LuIrGe (Pnma): calculated and measured properties

Volume
- calculated, r2SCAN+rVV10: 17.57 Å³/atom
- calculated, DFT-PBE: 18.14 Å³/atom
- calculated, DFT-r2SCAN: 17.77 Å³/atom
- calculated, DFT-PBEsol: 17.45 Å³/atom
- expt.: 17.65 Å³/atom (diffraction)